Computed values

wurtzite cadmium(II) telluride in #186 by DFT-PBEsol -> mean atomic volume 34.3 Å³/atom; vs experimental value: CdTe (F-43m): volume = 34.01 Å³/atom (diffraction)
monoclinic TiSiN2O in #9, +2.4% isotropic strain within the (010) plane by DFT-r2SCAN -> largest Ti–ligand distance in the first coordination shell 1.953 Å, out-of-plane strain ε⊥ for the (010) orientation -2.694 %
Ti2CrN3 in Immm, +1.6% biaxial strain in the (001) plane by DFT-PBEsol -> lattice constant a 3.005 Å, cell length b 4.244 Å, unit-cell edge length c 8.681 Å, theoretical density 5.693 g/cc, average nearest-neighbor distance 2.067 Å, shortest Cr–neighbor distance in the first coordination shell 2.067 Å
orthorhombic CuPb2Sn2 in #37 by DFT-r2SCAN -> formation energy 0.12 eV per atom
SiO2 in P3121, at 9 GPa by GW (G0W0 from PBE) -> calculated band-gap energy 9.35 eV; vs experimental value: SiO2 (quartz, P3121) at ambient pressure: band gap = 9.0 eV (approximate)
orthorhombic CoPt2Si6 in #71, under 2.5 GPa pressure by DFT-r2SCAN -> lattice constant a 3.875 Å, cell length b 5.714 Å, unit-cell edge length c 11.77 Å, theoretical density 7.874 g/cc, average nearest-neighbor distance 2.333 Å, average of the 8 shortest interatomic distances from the Pt site 2.476 Å
trigonal ordered Sc0.5Al0.5N in #156 by SevenNet-0 (machine-learned potential) -> elastic stiffness constant C44 56.55 GPa, νH 0.326, longitudinal wave velocity of the polycrystalline aggregate 8.663 km/s, aggregate shear-wave velocity VS 4.404 km/s, elastic-constant Debye temperature TD 633.1 K
hexagonal tungsten monophosphide (WP) in #186 by PW91 (remark: doubtful) -> average Fermi velocity 4.406 10⁵ m/s
rhombohedral InBPSb in #160 by DFT-PBEsol -> mean atomic volume 21.5 Å³/atom
tetragonal MoAg in #129 by DFT-r2SCAN -> calculated band-gap energy 0.00 eV
trigonal ordered Ga0.5Al0.5N in #156 by PET-OMat-S (machine-learned potential) -> frequency of the lowest Γ-point optical mode (negative values denote imaginary frequencies) 183.9 cm⁻¹
rock-salt ZnO in Fm-3m by GW (G0W0 from PBE) -> calculated band-gap energy 2.32 eV; vs experimental value: ZnO (wurtzite, P63mc): band gap = 3.2 eV